According to DFT-PBEsol, rhombohedral BaCaF₄ (barium calcium fluoride) (R3̄m, rhombohedral) ((112̄0)-plane biaxial strain: +0.75%) has a conduction-band effective mass of 0.50 mₑ.
At the PBE+D3(BJ) level, W3VS8 (P-6m2) (-0.75% biaxial strain in the (0001) plane) shows a relative change in the (0001) interplanar spacing of 0.248 %.
According to DFT-HSE06, perite (PbBiO₂Cl) has a calculated direct band gap of 3.109 eV. As measured, it has an optical gap of 2.45 eV (at an unstated temperature, by diffuse reflectance, on a powder).
At the PBE+U level, orthorhombic Li₈Eu₂Nd₅Si₁₀ (lithium europium neodymium silicide) (Cmmm, orthorhombic) shows a cell length a of 6.854 Å, a unit-cell parameter b of 33.41 Å and a c-axis length of 4.423 Å.
At the MACE-MPA-0+D3(BJ) (machine-learned potential) level, trigonal BaSr₂Ti₃O₉ (barium strontium titanium oxide) (P3̄m1, trigonal) shows a Voigt–Reuss–Hill shear modulus of 112.6 GPa, a polycrystalline Young's modulus (Hill) of 279.6 GPa, a C11 of 335.0 GPa, a C12 of 106.2 GPa, a C13 of 101.5 GPa and a C33 of 335.2 GPa.
According to DFT-PBEsol, InGa3O6 (R3) (-1% biaxial strain in the (0001) plane) (remark: doubtful) has a mh* (harmonic average over directions) of 1.422 mₑ.
At the DFT-PBEsol level, orthorhombic GaAl₂AsSb₂ (Imm2, orthorhombic) shows a wavenumber of the lowest-lying optical phonon at the Brillouin zone centre (negative if imaginary) of 60.96 cm^-1.
At the DFT (LDA) level, rhombohedral GeSi₃ (R3̄m, rhombohedral) shows a cell volume per atom of 20.3 Å³/atom.
According to AM05, SnC4Si (P3m1) has a density of states N(E) averaged over approximately EF ± 0.4 eV of 0.219 states/eV per atom.
At the DFT-r2SCAN level, rhombohedral Ni₄GeSi₃ (R3, rhombohedral) ((0001)-plane biaxial strain: -1.2%) shows a cell length a of 6.284 Å, a c-axis length of 8.005 Å, a mass per unit volume of 7.126 g/cm3, a mean NN distance of 2.344 Å, a minimum distance from Ge to its nearest neighbors of 2.427 Å and a longest Ge–X distance (X = first-shell neighbor) of 2.445 Å.
According to DFT (LDA), tetragonal Sr₂HfZrO₆ (strontium hafnium zirconium oxide) (I4/m, tetragonal) (-1.5% biaxial strain in (001), no Poisson relaxation) (remark: doubtful) has a mh* (harmonic average over directions) of 2.496 mₑ.
According to DFT (LDA), LaTiAl2O6 (I-42m) (remark: doubtful: it includes the strain energy of another functional's geometry) has a formation energy of -3.25 eV per atom.
According to PET-MAD-S 1.6 (machine-learned potential), monoclinic Ga₆PAs₂Sb₃ (Pm, monoclinic) has a wavenumber of the lowest-lying optical phonon at the Brillouin zone centre (negative if imaginary) of 49.39 cm^-1.
At the DFT-HSE06 level, tetragonal Sn₂FeTaO₆ (tin iron tantalum oxide) (P4/mmm, tetragonal) (remark: not the ground state) shows a maximum atom-resolved spin moment of 4.259 μB.
According to HSE06@PBE, orthorhombic InBN₂ (Cmm2, orthorhombic) has a calculated direct band gap of 1.100 eV.
According to GFN1-xTB (tight binding), monoclinic PdNi₃Si₄ (palladium nickel silicide) (Pm, monoclinic) (remark: doubtful: it relaxed to a cell whose proportions differ from the given one's by over 8%) has a bulk modulus K of 101 GPa.
According to DFT-PBE, rutile (TiO₂) (at 2.5 gigapascals) has a ΔV/V of -1.191 %.
According to GFN1-xTB (tight binding), rhombohedral Al₄NP₂As (R3m, rhombohedral) has a Voigt–Reuss–Hill shear modulus of 31.43 GPa, a polycrystalline Young's modulus (Hill) of 82.33 GPa, a C11 of 121.8 GPa, a C12 of 53.82 GPa, a C13 of 41.12 GPa and a C33 of 133.2 GPa.
According to SevenNet-0 (machine-learned potential), orthorhombic KBiHf₂O₆ (potassium bismuth hafnium oxide) (Amm2, orthorhombic) has a cell volume per atom of 14.4 Å³/atom.
At the PET-MAD-S 1.6 (machine-learned potential) level, Sn5S4Se (Immm) (+2% biaxial strain in the (001) plane) shows a cell volume per atom of 25.9 Å³/atom.
According to DFT-r2SCAN, monoclinic CoPdSi₂ (cobalt palladium silicide) (P2₁, monoclinic) has a cell volume per atom of 12.2 Å³/atom.
According to MACE-MPA-0 (machine-learned potential), orthorhombic NbTi₃O₈ (niobium titanium oxide) (Pmm2, orthorhombic) has a wavenumber of the lowest-lying optical phonon at the Brillouin zone centre (negative if imaginary) of 28.06 cm^-1.
At the DFT-PBEsol level, InLiO (P4/mmm) (+3% biaxial strain in the (110) plane) (remark: doubtful) shows an elastic strain energy of 9.727 meV atom⁻¹.
According to rVV10, trigonal HfSiCSn (P3m1, trigonal) has a mass per unit volume of 7.629 g/cm3, a mean NN distance of 2.289 Å, a cell length a of 3.250 Å, a c-axis length of 24.07 Å and an avg. 1NN shell distance (Hf site) of 2.831 Å.
At the WC level, wurtzite AlP (P63mc) shows a conduction-band effective mass of 0.32 mₑ.
At the DFT-PBEsol level, monoclinic CdZn₅S₃Se₃ (Cm, monoclinic) shows a mh* (harmonic average over directions) of 0.319 mₑ.
At the DFT-r2SCAN level, MgTi4O8 (R-3m) (+0.8% biaxial strain in the (0001) plane) shows a cell length a of 6.034 Å, a c-axis length of 14.06 Å, a mass per unit volume of 3.863 g/cm3, a mean NN distance of 2.008 Å, a minimum distance from Mg to its nearest neighbors of 2.154 Å and a longest Mg–X distance (X = first-shell neighbor) of 2.154 Å.
According to PET-OMat-S (machine-learned potential), Ga2AlP2Sb (P3m1) has a formation energy of -0.31 eV per atom.
At the DFT-r2SCAN level, L12 ScAl3 (Pm-3m) (+1.5% biaxial strain in the (001) plane) shows a density of states N(E) averaged over approximately EF ± 0.2 eV of 0.304 states/eV per atom, a mean Fermi speed of 7.824 10⁵ m/s, an elastic strain energy of 4.966 meV atom⁻¹ and a mean in-plane stress (negative in compression) of 3.022 GPa.
At the DFT-PBE level, trigonal InScN₂ (indium scandium nitride) (P3m1, trigonal) (in the unit cell of InAlN₂) shows a conduction-band effective mass of 0.28 mₑ.
According to SevenNet-0+D3(BJ) (machine-learned potential), monoclinic MgNb₂O₆ (magnesium niobium oxide) (P2/c, monoclinic) has an elastic-constant Debye temperature TD of 452.2 K.
According to DFT-PBE, tetragonal intermetallic CoCuAl₂ (P4/mmm, tetragonal) has a formation energy of -0.41 eV per atom.